[PBEsol] Fe2SnGe [#71]: lattice constant a = 4.208 Å, lattice constant b = 4.219 Å, lattice constant c = 5.959 Å, density = 9.513 g/cm³, mean distance to the nearest neighbour = 2.578 Å, mean distance from Ge to its 8 nearest neighbours = 2.580 Å
[MS-B86bl] PtSi2 [Pnnm]: volume = 16 Å³ per atom
[r2SCAN] Zr6RhNi [#200]: volume = 20 Å³ per atom
[rMS-RPBEl] HfZrZnIn [#139], 10 GPa: volume = 18 Å³ per atom
[r2SCAN] AgH3N3C3O3Cl [R3m]: static dielectric constant = 5
[PBEsol] LiInO2 [#166]: electron effective mass = 0.32 electron masses
[HSE06] Al4PtNi [#10]: volume = 14 Å³ per atom
[BEEF-vdW] Zr3CoNi2Si3 [P-62m]: computed band gap = 0.0 eV
[HSE06] Ti3Ru2In3 [P-62m]: formation energy = -0.4 eV per atom
[r2SCAN] CuSi2P3 [#44], -1% (100) biaxial strain: computed band gap = 0.0 eV
[GW (G₀W₀@HSE06)] AuBiS2 [R-3m], -0.75% biaxial strain in the (0001) plane: computed smallest direct gap = 2.378 eV
[GFN1-xTB (tight binding)] α-Ti [#194], -2.4% (10-10) biaxial strain: volume = 18 Å³ per atom; vs lab value: unstrained Ti (P63/mmc): volume = 17.66 Å³/atom (diffraction)
[HSE06] Nb4InC2P [P-6m2]: formation energy = -0.8 eV per atom
[PET-OMat-S+D3(BJ) (machine-learned potential)] 3R-WS2 [R3m], +1.5% shear strain between [1-100] and [11-20]: energy relative to the unstrained cell = 1.158 meV/atom, shear stress = 1.402 GPa
[r2SCAN] Sr3BeN2O [#123]: electron effective mass = 0.32 electron masses
[mBEEF] Hf2PdSb3 [#115]: formation energy = -0.6 eV per atom
[PBEsol] CuPt-ordered InAlP2, +1% strain applied along the [0001] axis: energy relative to the unstrained cell = 0.848 meV/atom, uniaxial stress, positive in tension = 1.250 GPa
[r2SCAN+rVV10] MoBiAs [#36]: formation energy = 0.2 eV per atom
[HSE06] InBF4 [#121]: formation energy = -2.7 eV per atom
[HISS] Sc4Au3In [R-3m], at 3 GPa: lowest optical phonon at the zone centre (negative if imaginary) = 19.31 cm⁻¹
[HISS] V4Mn2Ir5Ru [#139]: computed band gap = 0.0 eV
[r2SCAN] chalcopyrite MgSiSb2: formation energy = -0.1 eV per atom
[r2SCAN] Ag2In5Al [I4/mmm]: formation energy = 0.1 eV per atom
[mBJ] Cd3Zn2Te5 [#160], +3% strain applied along the [11-20] axis: computed band gap = 1.7 eV; vs lab value: Zn0.40Cd0.60Te (alloy, F-43m): band gap = 1.84 eV (film, 4.5 K, exciton photoluminescence plus binding energy)
[r2SCAN] Pb2CdSnTe4 [#160]: hole mass (harmonic mean over directions) = 0.243 m_e
[HSE06] hexagonal LiO [#194], [0001]–[11-20] shear strain: +4.5%: computed band gap = 4.3 eV; vs lab value: unstrained LiO (P63/mmc): optical gap = 3.0 eV (powder, 295 K, UV/Vis diffuse reflectance)
[r2SCAN] NiB [#194]: phonon-limited resistivity at 300 K = 16 μΩ cm; vs lab value: NiB (Cmcm): resistivity = 50 μΩ cm (298 K)
[HSE06] CrB-type YSi [#63] (remark: without LO-TO splitting): highest zone-center phonon = 349 cm⁻¹
[r2SCAN-L] Zn2SSe [#122], biaxially strained by +1% in the (110) plane, cell otherwise fixed: energy relative to the unstrained cell = 2.153 meV/atom, mean in-plane stress, positive in tension = 1.734 GPa
[HSE06] ZrAg5O3 [#157]: formation energy = -0.8 eV per atom
[PET-MAD-S 1.6 (machine-learned potential)] Ag2InScSe3S [P1] (remark: without LO-TO splitting): highest zone-center phonon = 342 cm⁻¹
[PBEsol] RbLi2CuS2 [#139]: volume = 21 Å³ per atom